How well do first-principles methods describe MnAs2F12 (I-42d)?

Lattice constant a
- expt.: 7.508 Å (293 K)
- calculated, PBE+U: 7.666 Å

Lattice constant c
- expt.: 15.444 Å (293 K)
- calculated, PBE+U: 15.64 Å